| Crystal | Symmetry | System | measured | Method | Volume [Å³ per atom] |
|---|---|---|---|---|---|
| ZrN | P63/mmc | -2% uniaxial strain along [1-100] | unstrained ZrN (Fm-3m): volume = 11.99 Å³/atom (diffraction) | SevenNet-l3i5 (machine-learned potential) | 12.2 |